Relaxed structures from a DFT study of Ir on La's site in La2O3 (P-3m1)

They can include metastable forms and reference structures, such as a clean host or a free molecule. Learned potentials proposed many of the starting structures, and made any amorphous part.

A periodic cell (1 Ir, 23 La and 36 O atoms, charge -2), relaxed in DD-RSH-CAM with forces of up to 0.12 eV/Å left:
60
Lattice="7.8705 0 -6.1266 -3.9353 6.8161 -6.1266 3.9353 6.8161 6.1266" pbc="T T T"
O 3.958 6.763 -12.055
Ir 3.938 7.942 -10.247
O 3.925 9.111 -8.517
O 1.914 5.652 -8.329
O 5.97 5.7 -8.299
La 2.029 7.933 -7.77
La 5.845 7.987 -7.763
La 3.96 4.568 -7.7
O 5.626 3.594 -6.302
O 3.886 6.93 -6.234
O 2.032 10.224 -6.155
O 5.815 10.167 -6.176
O 0.064 6.795 -6.132
La 3.903 2.322 -4.615
La -2.002 5.68 -4.573
La 1.911 5.725 -4.613
La 5.917 5.652 -4.617
La 7.875 8.991 -4.592
La 3.922 9.117 -4.648
La 0.02 9.172 -4.634
La 5.944 12.469 -4.602
O 5.817 1.129 -4.126
O -1.876 7.983 -4.086
O 3.893 4.587 -3.983
O 5.877 7.934 -3.987
O 1.953 7.99 -3.966
O 7.876 11.233 -3.987
O 0.01 4.535 -3.899
O 7.911 4.885 -3.923
O 3.902 11.383 -3.94
O 3.963 2.27 -2.198
O 1.943 5.739 -2.202
O 5.889 5.697 -2.191
O 7.857 9.047 -2.162
O -0.016 9.139 -2.196
O 3.925 9.107 -2.204
O 0.017 2.299 -2.059
O 1.959 12.573 -2.079
O 9.897 5.749 -2.023
La 7.867 4.561 -1.628
La 3.922 4.565 -1.549
La 5.881 7.949 -1.535
La 1.948 7.989 -1.539
La 0.02 11.367 -1.49
La 3.92 11.368 -1.514
La 1.997 1.223 -1.395
La 0.031 4.566 -1.433
La 9.848 8.063 -1.372
O 2.29 3.605 -0.139
O 0.081 6.887 -0.04
O 3.971 6.893 0.027
O 7.711 6.862 0.011
O 1.972 10.188 -0.025
O 5.83 10.225 0.023
La 5.944 5.759 1.548
La 2.013 5.712 1.569
La 3.948 9.107 1.576
O 3.989 4.601 2.237
O 2.004 7.981 2.259
O 5.889 8 2.261

A periodic cell (1 Ir, 23 La and 36 O atoms, charge -3, net moment 1 μB), relaxed in DD-RSH-CAM:
60
Lattice="7.8705 0 -6.1266 -3.9353 6.8161 -6.1266 3.9353 6.8161 6.1266" pbc="T T T"
Ir 3.917 7.937 -10.274
O 1.915 5.587 -8.362
O 6.002 5.732 -8.251
La 2.008 7.849 -7.779
La 5.822 7.993 -7.808
La 3.977 4.55 -7.651
O 3.87 9.206 -7.292
O 5.608 3.52 -6.272
O 0.039 6.677 -6.173
O 3.82 6.55 -6.119
O 6.223 10.29 -5.998
La 3.924 9.098 -4.78
La 3.876 2.263 -4.589
La 5.849 5.595 -4.619
La -1.96 5.662 -4.559
La 1.929 5.693 -4.649
La 7.858 9.013 -4.612
La -0.003 9.238 -4.642
La 6.043 12.392 -4.613
O 5.793 1.093 -4.084
O 5.827 7.918 -4.077
O -1.895 7.993 -4.088
O 1.952 8.017 -4.086
O 3.926 11.338 -4.076
O 0.006 4.49 -3.875
O 3.869 4.487 -3.937
O 7.985 11.234 -3.895
O 7.83 4.751 -3.804
O 3.891 9.094 -2.262
O 5.803 5.737 -2.216
O 1.926 5.764 -2.247
O 7.817 9.015 -2.181
O -0.024 9.084 -2.219
O 2 12.512 -2.165
O 3.958 2.207 -2.13
O 0.004 2.262 -2.032
O 9.803 5.748 -1.982
La 1.951 7.979 -1.567
La 5.83 7.975 -1.555
La 3.914 11.326 -1.562
La 3.877 4.552 -1.514
La 7.77 4.705 -1.503
La -0.006 11.369 -1.458
La 1.963 1.123 -1.403
La 0.061 4.547 -1.432
La 9.81 8.053 -1.388
O 2.168 3.674 -0.132
O 0.138 6.804 0.03
O 3.926 6.94 0.009
O 7.635 6.864 -0.046
O 2.008 10.149 -0.031
O 5.8 10.165 0.009
O 0.129 13.364 0.005
O 5.581 3.72 0.132
La 5.864 5.71 1.538
La 1.892 5.693 1.615
La 3.917 9.074 1.573
O 3.866 4.623 2.296
O 1.995 7.958 2.299
O 5.862 7.992 2.291

A periodic cell (1 Ir, 23 La and 36 O atoms, charge -4), relaxed in DD-RSH-CAM:
60
Lattice="7.8705 0 -6.1266 -3.9353 6.8161 -6.1266 3.9353 6.8161 6.1266" pbc="T T T"
O 1.963 5.55 -8.383
O 5.928 5.746 -8.312
La 5.85 8.102 -7.861
La 3.966 4.489 -7.68
La 1.857 7.775 -7.674
O 3.77 8.955 -7.108
O 5.564 3.438 -6.291
O 0.078 6.596 -6.239
O 6.176 10.268 -6.132
O 3.823 6.328 -6.038
La 3.92 9.079 -4.763
La 1.96 5.642 -4.654
La 5.796 5.588 -4.685
La 7.878 9.031 -4.693
La 5.996 12.477 -4.657
La 3.951 2.201 -4.554
La -1.944 5.64 -4.624
La -0.039 9.294 -4.633
O -1.869 7.869 -4.143
O 5.856 7.903 -4.131
O 1.956 7.986 -4.124
O 3.974 11.334 -4.102
Ir 8.868 2.797 -3.964
O 7.758 4.507 -4.026
O 7.948 11.317 -3.982
O 5.727 0.972 -3.857
O 3.902 4.449 -3.89
O -0.018 4.485 -3.901
O 5.923 5.694 -2.279
O 1.932 5.757 -2.281
O 7.818 9.013 -2.302
O 3.935 9.057 -2.265
O 0.091 9.079 -2.219
O 2.033 12.499 -2.201
O 3.91 2.195 -2.058
O -0.026 2.272 -2.088
O 9.702 5.75 -2.107
La 7.839 4.406 -1.675
La 5.89 7.922 -1.594
La 1.987 7.952 -1.595
La 3.931 11.304 -1.588
La -0.07 11.397 -1.559
La 0.053 4.558 -1.477
La 3.918 4.553 -1.521
La 9.79 8 -1.471
La 1.89 1.117 -1.424
O 2.119 3.695 -0.301
O 0.029 13.322 -0.163
O 4.005 6.911 -0.075
O 0.182 6.783 0.005
O 7.754 7 0.01
O 2.056 10.152 -0.007
O 5.796 10.155 -0.029
O 5.601 3.734 0.094
La 1.898 5.624 1.55
La 5.933 5.726 1.484
La 3.93 9.063 1.527
O 3.957 4.723 2.211
O 1.996 7.95 2.213
O 5.862 7.994 2.281

A periodic cell (1 Ir, 23 La and 36 O atoms, charge +6), relaxed in DD-RSH-CAM with forces of up to 0.15 eV/Å left:
60
Lattice="7.8705 0 -6.1266 -3.9353 6.8161 -6.1266 3.9353 6.8161 6.1266" pbc="T T T"
O 5.228 8.342 -10.034
O 5.921 5.733 -8.432
O 1.813 5.827 -8.287
La 3.813 4.721 -7.756
La 5.843 7.83 -7.469
La 1.891 8.064 -7.469
O 3.934 9.084 -7.542
O 2.175 3.396 -6.099
O 7.832 6.389 -6.081
O -0.352 7.065 -6.078
O 6.011 10.524 -6.051
O 7.858 0.778 -5.966
O 6.587 3.037 -5.973
O 4.142 6.568 -6.05
Ir 7.872 2.275 -4.899
La 3.878 2.239 -4.7
La -1.911 5.645 -4.698
La 2.135 5.543 -4.62
La 5.986 5.766 -4.584
La 0.033 8.976 -4.579
La 3.934 9.084 -4.601
La 7.904 9.298 -4.621
La 5.787 12.523 -4.58
O 0.027 4.58 -4.115
O 4.135 4.487 -3.999
O 2.01 7.871 -4.017
O 5.95 8.03 -4.014
O 3.845 11.358 -4.016
O 7.819 11.558 -4.001
O 6.574 1.539 -3.909
O 7.881 3.768 -3.908
O 0 2.271 -2.391
O 3.971 2.228 -2.305
O 9.783 5.669 -2.303
O 2.06 5.527 -2.202
O 6.107 5.744 -2.16
O -0.049 8.881 -2.16
O 7.959 9.243 -2.202
O 1.793 12.492 -2.2
O 3.934 9.086 -2.116
La 1.966 1.139 -1.699
La -0.003 4.541 -1.698
La 9.843 7.952 -1.697
La 4.151 4.561 -1.629
La 2.024 7.807 -1.588
La 5.999 8.075 -1.587
La -0.091 11.164 -1.626
La 3.786 11.38 -1.588
La 8.003 4.549 -1.345
O 3.819 6.645 0.028
O 8.264 6.995 0.046
O 1.879 10.405 0.025
O 5.585 3.355 0.074
O 1.3 3.009 0.151
La 1.966 5.742 1.429
La 3.936 9.088 1.395
La 5.706 5.601 1.505
O 5.921 7.909 2.011
O 1.923 7.955 2.014
O 3.791 4.403 2.131

A periodic cell (1 Ir, 23 La and 36 O atoms, charge +6), relaxed in DD-RSH-CAM with forces of up to 0.10 eV/Å left:
60
Lattice="7.8705 0 -6.1266 -3.9353 6.8161 -6.1266 3.9353 6.8161 6.1266" pbc="T T T"
O 5.301 8.313 -10.048
O 5.919 5.74 -8.423
O 1.805 5.795 -8.298
La 3.813 4.728 -7.764
La 5.807 7.879 -7.521
La 1.891 8.027 -7.403
O 3.904 9.134 -7.309
O 2.124 3.376 -6.09
O 7.866 6.407 -6.074
O 4.116 6.552 -6.075
O -0.288 7.027 -6.105
O 6.058 10.564 -6.056
O 7.867 0.703 -6.023
O 6.521 3.065 -5.915
Ir 7.875 2.309 -4.872
La 3.865 2.241 -4.762
La -1.889 5.642 -4.691
La 2.121 5.545 -4.63
La 5.964 5.769 -4.62
La 0.015 8.968 -4.563
La 3.93 9.058 -4.649
La 7.901 9.322 -4.641
La 5.745 12.482 -4.581
O 0.028 4.558 -4.075
O 3.824 11.323 -4.05
O 4.111 4.478 -4.028
O 2.002 7.867 -4.027
O 5.952 8.037 -4.039
O 7.823 11.59 -4.013
O 6.524 1.423 -3.844
O 7.885 3.859 -3.845
O 4.043 2.194 -2.38
O 9.792 5.716 -2.301
O 0.088 2.241 -2.234
O 2.058 5.536 -2.207
O 6.083 5.725 -2.184
O 7.932 9.252 -2.205
O 1.811 12.462 -2.241
O -0.042 8.898 -2.141
O 3.934 9.065 -2.124
La 2.082 1.07 -1.751
La 4.138 4.534 -1.666
La -0.008 4.588 -1.681
La 9.813 7.977 -1.689
La 2.023 7.815 -1.592
La 5.978 8.053 -1.614
La -0.091 11.188 -1.631
La 3.787 11.337 -1.592
La 8.014 4.607 -1.322
O 8.228 6.958 0
O 1.904 10.424 0.027
O 1.379 3.058 0.086
O 5.464 3.357 0.076
O 3.811 6.678 0.056
La 1.994 5.828 1.432
La 3.97 9.091 1.432
La 5.682 5.568 1.472
O 5.933 7.887 1.995
O 1.95 8.024 2.045
O 3.75 4.405 2.13

A periodic cell (24 La and 36 O atoms), relaxed in DD-RSH-CAM with forces of up to 0.11 eV/Å left:
60
Lattice="7.8705 0 -6.1266 -3.9353 6.8161 -6.1266 3.9353 6.8161 6.1266" pbc="T T T"
O 1.994 5.677 -8.287
O 5.931 5.682 -8.282
O 3.958 9.088 -8.265
La 3.965 4.546 -7.625
La 1.986 7.943 -7.634
La 5.934 7.949 -7.634
O 1.982 3.399 -6.113
O 5.924 3.405 -6.109
O -3.913 6.809 -6.108
O 0.02 6.798 -6.116
O 3.953 6.793 -6.104
O 5.954 10.228 -6.105
La 3.954 2.266 -4.585
La 7.891 2.268 -4.583
La -1.94 5.681 -4.584
La 1.999 5.675 -4.587
La 5.919 5.677 -4.589
La 0.03 9.091 -4.592
La 3.963 9.085 -4.594
La 7.892 9.093 -4.586
La 5.929 12.485 -4.587
O 5.928 1.127 -3.938
O 0.024 4.544 -3.936
O 3.962 4.534 -3.934
O 7.885 4.54 -3.939
O -1.942 7.956 -3.938
O 1.996 7.954 -3.949
O 5.923 7.95 -3.949
O 3.959 11.352 -3.949
O 7.899 11.366 -3.933
O 0.018 2.269 -2.155
O 3.956 2.26 -2.153
O 1.992 5.677 -2.156
O 5.92 5.675 -2.163
O 9.858 5.679 -2.151
O 0.023 9.09 -2.164
O 3.958 9.086 -2.172
O 7.894 9.093 -2.156
O 1.989 12.491 -2.156
La 1.982 1.13 -1.508
La 0.029 4.539 -1.508
La 3.958 4.534 -1.502
La 7.884 4.553 -1.506
La 1.995 7.949 -1.509
La 5.926 7.949 -1.511
La 9.855 7.957 -1.505
La 0.023 11.36 -1.499
La 3.959 11.355 -1.514
O 1.988 3.409 0.02
O 5.903 3.426 0.02
O 0.026 6.823 0.009
O 3.954 6.822 0.016
O 7.877 6.826 0.017
O 2.003 10.215 0.016
La 1.981 5.679 1.544
La 5.924 5.671 1.538
La 3.961 9.088 1.536
O 3.946 4.543 2.194
O 1.991 7.948 2.191
O 5.925 7.945 2.192

A periodic cell (1 Ir, 23 La and 36 O atoms, charge +5, net moment 5 μB), relaxed in HSE06:
60
Lattice="7.8705 0 -6.1266 -3.9353 6.8161 -6.1266 3.9353 6.8161 6.1266" pbc="T T T"
O 5.905 5.743 -8.436
O 1.841 5.809 -8.334
La 3.803 4.678 -7.781
La 1.811 8.042 -7.56
La 6.042 7.819 -7.456
O 3.969 8.801 -7.111
O 7.792 6.524 -6.159
O 2.141 3.468 -6.146
O 4.038 6.677 -6.082
O -0.18 7.009 -6.106
O 6.082 10.482 -6.135
O 7.738 0.665 -5.978
O 6.398 3.142 -6.007
Ir 7.709 2.281 -4.918
La 3.906 2.303 -4.698
La -1.957 5.69 -4.72
La 2.009 5.586 -4.619
La 0.071 9.024 -4.612
La 3.978 9.065 -4.595
La 7.913 9.256 -4.632
La 5.835 12.599 -4.64
La 6.119 5.647 -4.509
O -0.031 4.582 -4.099
O 4.11 4.626 -4.077
O 2.033 7.884 -3.983
O 5.981 7.959 -3.999
O -2.536 8.343 -3.966
O 3.895 11.358 -4.036
O 7.826 11.53 -4.004
O 6.345 1.507 -3.868
O 7.825 3.899 -3.859
O -0.017 2.276 -2.397
O 3.875 2.322 -2.3
O 9.779 5.638 -2.277
O 2.002 5.519 -2.195
O 0.018 8.931 -2.197
O 7.955 9.235 -2.213
O 1.858 12.522 -2.197
O 6.158 5.697 -2.131
O 3.97 9.074 -2.07
La 1.928 1.16 -1.672
La -0.048 4.519 -1.685
La 9.838 7.934 -1.665
La 4.127 4.614 -1.617
La 2.049 7.812 -1.558
La 6.026 8.029 -1.551
La -0.032 11.203 -1.615
La 3.841 11.376 -1.591
La 8.021 4.388 -1.422
O 5.568 3.389 0.014
O 3.865 6.64 -0.04
O 8.154 7.008 0.048
O 1.876 10.393 0.021
O 1.425 2.959 0.264
La 3.916 9.083 1.386
La 5.797 5.645 1.474
La 1.969 5.652 1.476
O 1.927 7.903 1.997
O 5.908 7.943 1.996
O 3.851 4.457 2.129

A periodic cell (1 Ir, 23 La and 36 O atoms, charge +4, net moment 4 μB), relaxed in HSE06:
60
Lattice="7.8705 0 -6.1266 -3.9353 6.8161 -6.1266 3.9353 6.8161 6.1266" pbc="T T T"
O 5.287 8.142 -10.021
O 5.923 5.68 -8.371
O 1.828 5.807 -8.242
La 3.813 4.675 -7.704
La 5.781 7.87 -7.586
La 1.889 8.089 -7.509
O 3.916 9.155 -7.224
O 2.148 3.4 -6.12
O 4.142 6.546 -6.058
O 7.877 6.47 -6.085
O -0.299 7.046 -6.112
O 6.115 10.624 -6.079
O 7.808 0.532 -6.024
O 6.436 2.982 -5.993
Ir 7.801 2.107 -4.929
La 3.969 2.244 -4.684
La -1.953 5.708 -4.662
La 2.104 5.571 -4.631
La 5.994 5.755 -4.647
La -0.056 9.009 -4.591
La 3.924 9.079 -4.645
La 7.906 9.284 -4.64
La 5.857 12.58 -4.561
O 0.02 4.6 -4.118
O 7.959 3.817 -3.953
O 4.118 4.495 -4.024
O 1.984 7.893 -4.019
O 5.94 8.034 -4.029
O 3.873 11.347 -4.029
O 6.397 1.396 -3.854
O 7.833 11.524 -3.941
O 0.046 2.285 -2.402
O 3.933 2.263 -2.301
O 9.816 5.715 -2.331
O 2.043 5.552 -2.203
O 6.125 5.717 -2.221
O -0.068 8.911 -2.158
O 7.941 9.204 -2.2
O 1.849 12.512 -2.231
O 3.93 9.074 -2.076
La 1.969 1.126 -1.689
La -0.003 4.527 -1.652
La 9.876 7.981 -1.675
La 4.145 4.587 -1.637
La 1.986 7.838 -1.59
La 5.999 8.039 -1.588
La -0.051 11.213 -1.603
La 3.809 11.377 -1.577
La 8.059 4.634 -1.323
O 3.869 6.645 0
O 8.166 6.886 -0.017
O 1.854 10.423 -0.017
O 5.455 3.389 0.056
O 1.334 3.11 0.251
La 2.003 5.768 1.421
La 3.981 9.116 1.384
La 5.751 5.608 1.483
O 5.953 7.912 1.995
O 1.961 8.004 1.991
O 3.817 4.441 2.152

A periodic cell (1 Ir, 23 La and 36 O atoms, net moment 2 μB), relaxed in HSE06:
60
Lattice="7.8705 0 -6.1266 -3.9353 6.8161 -6.1266 3.9353 6.8161 6.1266" pbc="T T T"
O 3.969 6.933 -12.049
Ir 3.951 8.071 -10.34
O 3.939 9.037 -8.558
O 1.898 5.694 -8.398
O 5.92 5.698 -8.377
La 3.922 4.552 -7.693
La 1.981 7.933 -7.635
La 5.889 7.92 -7.605
O 5.63 3.599 -6.308
O 3.888 6.914 -6.233
O 7.798 6.879 -6.2
O 1.993 10.049 -6.161
O 5.784 10.144 -6.151
O 1.969 3.436 -6.109
O 0.066 6.841 -6.105
La 3.904 2.333 -4.665
La 5.839 12.383 -4.665
La -1.97 5.558 -4.628
La 5.935 5.613 -4.598
La 1.927 5.677 -4.578
La 7.854 8.985 -4.581
La 0.034 9.126 -4.646
La 3.901 9.062 -4.608
O 6.008 1.175 -4.163
O -2.037 7.975 -4.088
O 3.904 4.572 -3.954
O 5.864 7.901 -3.955
O 7.836 11.269 -4.038
O -0.007 4.512 -3.926
O 7.943 4.802 -3.943
O 1.952 7.938 -3.911
O 3.881 11.339 -3.944
O 4.003 2.225 -2.278
O 7.844 9.041 -2.175
O -0.048 9.084 -2.193
O -0.001 2.291 -2.113
O 1.923 5.685 -2.141
O 5.938 5.655 -2.133
O 3.919 9.086 -2.145
O 1.959 12.559 -2.076
O 9.926 5.709 -2.029
La 7.905 4.508 -1.645
La 3.934 4.518 -1.533
La 1.939 7.937 -1.513
La 5.875 7.922 -1.524
La 0.044 11.309 -1.514
La 3.931 11.361 -1.516
La 2.002 1.24 -1.435
La -0.033 4.541 -1.443
La 9.842 8.03 -1.423
O 2.342 3.462 -0.131
O 3.979 6.84 0.042
O 1.962 10.228 0.006
O 7.851 6.835 0.093
La 5.928 5.764 1.546
La 3.936 9.066 1.544
La 2.041 5.662 1.555
O 4.012 4.549 2.228
O 1.981 7.935 2.21
O 5.899 7.997 2.21

A periodic cell (1 Ir, 23 La and 36 O atoms, charge +5, net moment 1 μB), relaxed in DD-RSH-CAM with forces of up to 0.18 eV/Å left:
60
Lattice="7.8705 0 -6.1266 -3.9353 6.8161 -6.1266 3.9353 6.8161 6.1266" pbc="T T T"
O 5.849 5.68 -8.376
O 1.799 5.827 -8.357
La 3.747 4.672 -7.806
La 5.954 7.819 -7.53
La 1.73 8.049 -7.453
O 3.908 8.821 -7.091
O 7.793 6.519 -6.152
O 2.086 3.458 -6.13
O -0.188 7.038 -6.133
O 6.037 10.499 -6.092
O 7.966 0.728 -5.975
O 4.007 6.609 -6.034
O 6.606 3.096 -5.928
Ir 8.068 2.327 -4.966
La 3.79 2.316 -4.768
La -2.002 5.716 -4.666
La 1.971 5.589 -4.601
La -0.041 9.03 -4.566
La 3.947 9.043 -4.598
La 7.888 9.234 -4.625
La 5.754 12.515 -4.648
La 6.164 5.606 -4.524
O -0.064 4.6 -4.093
O 4.116 4.635 -4.142
O 1.984 7.893 -4.003
O 5.954 7.932 -3.995
O 3.837 11.327 -4.047
O 7.791 11.516 -4.011
O 8.035 3.941 -3.877
O -2.424 8.302 -3.879
O 6.633 1.535 -3.809
O -0.021 2.274 -2.416
O 3.921 2.293 -2.406
O 1.995 5.532 -2.232
O 9.813 5.682 -2.212
O 7.923 9.22 -2.187
O 1.845 12.525 -2.215
O 6.177 5.663 -2.146
O -0.009 8.936 -2.138
O 3.95 9.059 -2.068
La 1.937 1.169 -1.723
La -0.038 4.506 -1.662
La 4.111 4.6 -1.658
La 2.016 7.8 -1.574
La 5.985 7.996 -1.593
La 9.852 7.961 -1.636
La -0.029 11.207 -1.575
La 3.794 11.375 -1.598
La 8.048 4.336 -1.479
O 3.84 6.591 -0.056
O 5.42 3.38 -0.014
O 1.863 10.414 0.023
O 1.525 3.106 0.094
O 8.233 7.088 0.118
La 3.866 9.111 1.387
La 5.729 5.616 1.473
La 1.979 5.681 1.499
O 1.903 7.929 2.014
O 5.855 7.934 1.955
O 3.833 4.455 2.188

A periodic cell (1 Ir, 23 La and 36 O atoms, charge +5, net moment 5 μB), relaxed in DD-RSH-CAM with forces of up to 0.29 eV/Å left:
60
Lattice="7.8705 0 -6.1266 -3.9353 6.8161 -6.1266 3.9353 6.8161 6.1266" pbc="T T T"
O 5.851 5.671 -8.366
O 1.801 5.832 -8.362
La 3.743 4.674 -7.803
La 5.956 7.817 -7.53
La 1.729 8.055 -7.473
O 3.907 8.821 -7.099
O 7.797 6.507 -6.151
O 2.077 3.46 -6.131
O -0.178 7.034 -6.138
O 6.035 10.496 -6.095
O 4.014 6.609 -6.031
O 6.577 3.048 -5.874
Ir 8.076 2.312 -4.955
La 3.792 2.319 -4.767
La -2.001 5.721 -4.662
La 5.754 12.521 -4.651
La 1.967 5.599 -4.615
La -0.036 9.029 -4.575
La 3.948 9.05 -4.605
La 7.882 9.234 -4.63
La 6.163 5.61 -4.521
O -0.063 4.605 -4.085
O 4.113 4.644 -4.146
O 1.988 7.898 -4
O 5.951 7.932 -3.993
O 3.836 11.332 -4.047
O 7.793 11.517 -4.01
O 8.056 3.944 -3.886
O -2.424 8.282 -3.863
O 6.611 1.544 -3.842
O -0.033 2.285 -2.404
O 3.905 2.3 -2.406
O 1.992 5.537 -2.24
O 9.815 5.683 -2.212
O 7.917 9.222 -2.188
O 1.85 12.519 -2.217
O 6.178 5.662 -2.148
O -0.008 8.935 -2.139
O 3.949 9.062 -2.073
La 1.93 1.165 -1.718
La -0.025 4.516 -1.665
La 4.106 4.601 -1.652
La 2.015 7.806 -1.573
La 5.978 7.997 -1.587
La 9.842 7.955 -1.637
La -0.027 11.206 -1.571
La 3.803 11.378 -1.59
La 8.051 4.332 -1.486
O 3.835 6.588 -0.06
O 5.42 3.378 -0.018
O 1.867 10.412 0.025
O 0.126 0.726 0.141
O 1.549 3.102 0.103
O 8.234 7.092 0.117
La 3.864 9.117 1.391
La 5.728 5.62 1.467
La 1.979 5.678 1.492
O 1.9 7.932 2.017
O 5.85 7.936 1.957
O 3.838 4.453 2.191

A periodic cell (1 Ir, 23 La and 36 O atoms, charge +4, net moment 2 μB), relaxed in DD-RSH-CAM with forces of up to 0.22 eV/Å left:
60
Lattice="7.8705 0 -6.1266 -3.9353 6.8161 -6.1266 3.9353 6.8161 6.1266" pbc="T T T"
O 5.218 8.35 -9.951
O 5.945 5.741 -8.49
O 1.85 5.822 -8.307
La 3.843 4.682 -7.759
La 1.929 8.091 -7.593
La 5.904 7.764 -7.405
O 3.976 9.046 -7.175
O 2.213 3.415 -6.133
O 4.216 6.39 -6.078
O 7.795 6.485 -6.137
O -0.299 7.022 -6.08
O 6.104 10.583 -6.069
O 7.794 0.748 -5.959
O 6.392 3.174 -6.031
Ir 7.72 2.379 -4.968
La 3.923 2.24 -4.652
La -1.888 5.605 -4.732
La 2.151 5.539 -4.639
La 6.011 5.657 -4.55
La 0.063 8.971 -4.626
La 3.959 9.1 -4.644
La 7.908 9.269 -4.628
La 5.863 12.594 -4.623
O 0.05 4.547 -4.149
O 2.049 7.875 -4.027
O 5.948 8.006 -4.034
O 3.882 11.372 -4.024
O 7.851 11.537 -4.004
O 6.376 1.567 -3.892
O 7.833 3.949 -3.878
O 4.103 4.487 -3.925
O -0.019 2.266 -2.427
O 9.82 5.666 -2.294
O 3.905 2.25 -2.245
O 2.032 5.555 -2.207
O -0.047 8.878 -2.198
O 7.953 9.205 -2.234
O 1.817 12.495 -2.188
O 6.088 5.731 -2.111
O 3.953 9.102 -2.075
La -0.004 4.521 -1.693
La 9.852 7.948 -1.684
La 1.921 1.156 -1.64
La 4.109 4.584 -1.574
La 2.026 7.816 -1.589
La 6.012 8.051 -1.585
La -0.069 11.152 -1.63
La 3.827 11.403 -1.611
La 8.019 4.504 -1.414
O 3.834 6.642 0.002
O 8.205 6.984 0.023
O 1.881 10.379 0.015
O 1.303 3.1 0.141
O 5.53 3.357 0.071
La 3.933 9.053 1.382
La 5.743 5.617 1.506
La 1.93 5.66 1.456
O 1.919 7.918 1.989
O 5.913 7.902 2.017
O 3.812 4.409 2.123

A periodic cell (1 Ir, 23 La and 36 O atoms, charge +4, net moment 4 μB), relaxed in DD-RSH-CAM:
60
Lattice="7.8705 0 -6.1266 -3.9353 6.8161 -6.1266 3.9353 6.8161 6.1266" pbc="T T T"
O 5.226 8.33 -10.002
O 5.949 5.705 -8.479
O 1.85 5.831 -8.292
La 3.842 4.672 -7.743
La 1.949 8.106 -7.607
La 5.898 7.741 -7.433
O 3.999 9.057 -7.197
O 2.225 3.409 -6.14
O 4.217 6.402 -6.079
O 7.786 6.494 -6.14
O -0.334 7.012 -6.068
O 6.107 10.617 -6.074
O 6.382 3.192 -6.023
O 7.863 0.733 -5.889
Ir 7.731 2.401 -4.953
La 3.941 2.242 -4.652
La -1.894 5.585 -4.72
La 2.141 5.542 -4.638
La 6.004 5.662 -4.557
La 0.051 8.966 -4.636
La 3.953 9.108 -4.65
La 7.894 9.262 -4.635
La 5.868 12.601 -4.603
O 0.058 4.527 -4.147
O 2.046 7.878 -4.032
O 5.934 8.01 -4.033
O 3.882 11.377 -4.021
O 7.84 11.523 -3.988
O 6.36 1.583 -3.898
O 7.843 3.958 -3.863
O 4.096 4.492 -3.928
O -0.021 2.237 -2.414
O 9.831 5.678 -2.301
O 3.909 2.254 -2.235
O 2.033 5.562 -2.206
O -0.057 8.871 -2.208
O 7.946 9.195 -2.239
O 1.818 12.488 -2.192
O 6.084 5.737 -2.113
O 3.945 9.102 -2.074
La 0.002 4.504 -1.685
La 9.833 7.956 -1.689
La 1.936 1.15 -1.645
La 4.111 4.588 -1.577
La 2.018 7.819 -1.592
La 6.002 8.051 -1.586
La -0.071 11.147 -1.642
La 3.832 11.398 -1.609
La 8.027 4.533 -1.403
O 3.833 6.649 0.011
O 8.217 6.972 0.011
O 1.873 10.371 0.018
O 1.276 3.132 0.127
O 5.551 3.365 0.065
La 1.927 5.664 1.448
La 3.933 9.036 1.387
La 5.741 5.614 1.504
O 1.91 7.92 1.992
O 5.927 7.899 2.018
O 3.807 4.404 2.111

A periodic cell (1 Ir, 23 La and 36 O atoms, net moment 2 μB), relaxed in DD-RSH-CAM:
60
Lattice="7.8705 0 -6.1266 -3.9353 6.8161 -6.1266 3.9353 6.8161 6.1266" pbc="T T T"
O 3.97 6.945 -12.032
Ir 3.951 8.078 -10.336
O 3.937 9.028 -8.554
O 1.899 5.689 -8.398
O 5.914 5.699 -8.381
La 3.925 4.546 -7.695
La 1.978 7.93 -7.636
La 5.89 7.923 -7.608
O 5.62 3.605 -6.309
O 3.888 6.92 -6.236
O 7.793 6.887 -6.207
O 1.989 10.032 -6.162
O 5.78 10.143 -6.151
O 1.973 3.435 -6.108
O 0.063 6.839 -6.104
La 3.916 2.331 -4.66
La 5.836 12.38 -4.658
La -1.973 5.556 -4.624
La 5.933 5.617 -4.595
La 1.928 5.677 -4.572
La 7.853 8.986 -4.576
La 0.024 9.122 -4.645
La 3.897 9.059 -4.606
O 6.02 1.163 -4.15
O -2.049 7.966 -4.078
O 3.905 4.573 -3.951
O 5.863 7.902 -3.953
O 7.836 11.269 -4.035
O -0.008 4.515 -3.928
O 7.942 4.82 -3.938
O 1.949 7.935 -3.91
O 3.879 11.338 -3.945
O 4.005 2.226 -2.282
O 7.843 9.039 -2.178
O -0.046 9.085 -2.197
O 0 2.292 -2.114
O 1.923 5.684 -2.141
O 5.938 5.654 -2.131
O 3.92 9.086 -2.148
O 1.96 12.558 -2.079
O 9.928 5.709 -2.03
La 7.907 4.504 -1.654
La -0.041 4.547 -1.461
La 3.935 4.515 -1.538
La 1.941 7.939 -1.522
La 5.873 7.92 -1.528
La 0.044 11.307 -1.522
La 3.932 11.358 -1.525
La 2.007 1.241 -1.445
La 9.841 8.029 -1.433
O 2.359 3.459 -0.134
O 3.981 6.844 0.047
O 1.96 10.235 0.005
O 7.856 6.838 0.097
La 3.939 9.067 1.549
La 2.046 5.663 1.563
La 5.929 5.768 1.553
O 4.013 4.549 2.229
O 1.982 7.936 2.208
O 5.902 7.999 2.211
